DFT results

| Crystal | Symmetry | Case | Method | Remark | Result | measured |
|---|---|---|---|---|---|---|
| ZnSiPAs | I212121 | Te substituting for P, 1 in 8 | r²SCAN | - | cell parameter a 5.534 angstrom; lattice parameter b 5.546 angstrom; lattice constant c 10.74 angstrom; mean distance between the dopant and its 4 nearest neighbours 2.626 angstrom; atomic volume change ΔΩ/Ω$_{0}$ 2.274 % | - |
| InTi$_{2}$N MAX phase | - | Na$_\text{In}$, on 1 of 8 sublattice sites | r²SCAN | - | cell parameter a 3.079 angstrom; lattice constant c 14.07 angstrom; mean distance between the dopant and its 12 nearest neighbours 3.057 angstrom; atomic volume change ΔΩ/Ω$_{0}$ 0.883 % | - |
| shandite (Pb$_{2}$Ni$_{3}$S$_{2}$) | - | - | r²SCAN | - | cell parameter a 5.635 angstrom; lattice constant c 13.59 angstrom | a = 5.576, c = 13.658 Å (β, shandite, 298 K, natural specimen, X-ray diffraction) |
| Sn$_{4}$GaMg$_{3}$ | Pmmm | - | r²SCAN | doubtful: the k-mesh, or the interpolation on it, may be too coarse | cell parameter a 4.302 angstrom; lattice parameter b 4.391 angstrom; lattice constant c 9.875 angstrom | - |
| Pt3SSe2Te3 | Cm | - | r²SCAN+rVV10 | - | cell parameter a 12.21 angstrom; lattice parameter b 3.877 angstrom; lattice constant c 8.454 angstrom; calculated density 9.634 g/cm^3; mean nearest-neighbour distance 2.568 angstrom; cell angle beta (conventional cell) 94.14 degrees | - |
| Al$_{7}$P$_{4}$As$_{3}$ | Cm | - | r²SCAN | - | cell parameter a 17.14 angstrom; lattice parameter b 3.935 angstrom; lattice constant c 9.633 angstrom | - |
| In4GaAlSb6 | C2 | Sn substituting for In (site 1 of 4), 12.5% Sn | r²SCAN | doubtful: the cells may differ in a second way, such as a distortion that only some of them made, so their differences needn't come from the stated change | cell parameter a 8.109 angstrom; lattice parameter b 24.25 angstrom; lattice constant c 3.252 angstrom; mean distance between the dopant and its 6 nearest neighbours 3.098 angstrom; atomic volume change ΔΩ/Ω$_{0}$ 1.331 % | - |
| GaCr$_{4}$W | F$\bar{4}$3m | Mo$_\text{Cr}$, on 1 of 16 sublattice sites | r²SCAN | - | cell parameter a 6.755 angstrom; mean distance between the dopant and its 6 nearest neighbours 2.443 angstrom; atomic volume change ΔΩ/Ω$_{0}$ 1.797 % | - |
| SnGa$_{3}$Co$_{4}$ | R$\bar{3}$m | - | r²SCAN | - | cell parameter a 4.122 angstrom; lattice constant c 20.45 angstrom | - |
| GaIn$_{2}$PAs$_{2}$ | Pm | Ge$_\text{As}$ (site 4 of 4), on 1 of 8 sublattice sites | r²SCAN | - | cell parameter a 7.175 angstrom; lattice parameter b 4.152 angstrom; lattice constant c 10.33 angstrom; mean distance between the dopant and its 4 nearest neighbours 2.587 angstrom; atomic volume change ΔΩ/Ω$_{0}$ -0.058 % | - |
| YMoN3 | Pmc21 | - | HSE06 | - | cell parameter a 3.525 angstrom; lattice parameter b 5.932 angstrom; lattice constant c 6.156 angstrom; calculated density 5.854 g/cm^3; mean nearest-neighbour distance 1.918 angstrom; shortest interatomic distance 1.763 angstrom | - |
| AuSnSb2 | I-42d | Si substituting for Sn, 1 in 8 | r²SCAN | - | cell parameter a 6.374 angstrom; lattice constant c 12.55 angstrom; mean distance between the dopant and its 4 nearest neighbours 2.629 angstrom; atomic volume change ΔΩ/Ω$_{0}$ -1.731 % | - |
| AgYSrSe$_{3}$ | Cmcm | P$_\text{Se}$ (5-fold site), on 1 of 18 sublattice sites | r²SCAN | - | cell parameter a 4.168 angstrom; lattice parameter b 13.83 angstrom; lattice constant c 10.74 angstrom; mean separation between the doped site and its nearest neighbour (NN) 2.445 angstrom; atomic volume change ΔΩ/Ω$_{0}$ -0.062 % | - |
| MnB | Cmcm | - | r²SCAN | - | cell parameter a 2.973 angstrom; lattice parameter b 7.623 angstrom; lattice constant c 2.944 angstrom; calculated density 6.544 g/cm^3; mean nearest-neighbour distance 1.987 angstrom; shortest interatomic distance 1.804 angstrom | a = 3.01, b = 7.639, c = 2.942 Å (single crystal, single-crystal X-ray diffraction, on the paper's own axes); MnB (orthorhombic, Pnma): density 6.45 g/cm³ |
| Tl4ZrTe4 | C2/m | - | r²SCAN | - | cell parameter a 15.06 angstrom; lattice parameter b 4.363 angstrom; lattice constant c 11.22 angstrom | - |
| Zn$_{2}$CdTe$_{3}$ | Cmc2$_{1}$ | - | HSE06 | - | cell parameter a 13.30 angstrom; lattice parameter b 7.683 angstrom; lattice constant c 7.276 angstrom; calculated density 5.592 g/cm^3; mean nearest-neighbour distance 2.692 angstrom; shortest interatomic distance 2.663 angstrom | - |
| Cr$_{2}$MnSe$_{4}$ | Fd$\bar{3}$m | - | r²SCAN | - | cell parameter a 10.66 angstrom | - |
| ilmenite-type zinc metasilicate | - | Au$_\text{Si}$, on 1 of 8 sublattice sites | r²SCAN | - | cell parameter a 4.821 angstrom; lattice constant c 13.82 angstrom; mean distance between the dopant and its 6 nearest neighbours 2.061 angstrom; atomic volume change ΔΩ/Ω$_{0}$ 3.683 % | - |
| Hg$_{2}$Rh | P4/mmm | Zn$_\text{Hg}$, on 1 of 16 sublattice sites | r²SCAN | - | cell parameter a 4.560 angstrom; lattice constant c 3.023 angstrom; mean distance between the dopant and its 10 nearest neighbours 2.915 angstrom; atomic volume change ΔΩ/Ω$_{0}$ -1.339 % | - |
| A15 trimolybdenum silicide | - | Gd$_\text{Mo}$, on 1 of 24 sublattice sites | PBEsol | - | cell parameter a 4.889 angstrom; mean distance between the dopant and its 14 nearest neighbours 2.886 angstrom; atomic volume change ΔΩ/Ω$_{0}$ 1.732 % | - |
| Sc$_{5}$B | C2/m | - | PBEsol | - | cell parameter a 5.643 angstrom; lattice parameter b 3.248 angstrom; lattice constant c 13.87 angstrom; calculated density 3.108 g/cm^3; mean nearest-neighbour distance 2.797 angstrom; mean B–neighbor distance (6 nearest neighbors) 2.387 angstrom | - |
| MoWS$_{2}$Te$_{2}$ | P2$_{1}$/m | - | r²SCAN+D3(BJ) | - | cell parameter a 6.014 angstrom; lattice parameter b 3.251 angstrom; lattice constant c 14.42 angstrom | - |
| HfY$_{2}$O$_{5}$ | C2/c | Ta$_\text{Hf}$, on 1 of 4 sublattice sites | r²SCAN | - | cell parameter a 11.80 angstrom; lattice parameter b 5.454 angstrom; lattice constant c 7.631 angstrom; mean distance between the dopant and its 6 nearest neighbours 2.065 angstrom; atomic volume change ΔΩ/Ω$_{0}$ -0.682 % | - |
| Y$_{2}$La$_{2}$Ge$_{2}$O | I4/mmm | - | r²SCAN | - | cell parameter a 4.571 angstrom; lattice constant c 16.35 angstrom; calculated density 5.999 g/cm^3; mean nearest-neighbour distance 2.691 angstrom; mean Ge–neighbor distance (9 nearest neighbors) 3.212 angstrom | - |